We ran r²SCAN+U on monoclinic CuO (C2/c) (remark: without LO-TO splitting) and found that its highest phonon wavenumber at q = 0 (without LO–TO splitting) is 648 cm⁻¹. When CuO (C2/c) is measured, the highest zone-centre phonon is 633.5 cm⁻¹ (monoclinic tenorite, powder, in situ Raman).

When KEuGeS4 (P21) is calculated with r²SCANh (remark: without LO-TO splitting), the highest phonon wavenumber at q = 0 (without LO–TO splitting) is 417 cm⁻¹.

We ran PBEsol on rock salt NiO (remark: without LO-TO splitting) and found that its highest phonon wavenumber at q = 0 (without LO–TO splitting) is 357 cm⁻¹. In experiments on it, the highest zone-centre phonon is 399 cm⁻¹ (at room temperature, by infrared reflectivity, on a single crystal).

When orthorhombic GaNdO3 is calculated with r²SCAN, harmonic (remark: without LO-TO splitting), the highest phonon wavenumber at q = 0 (without LO–TO splitting) is 695 cm⁻¹.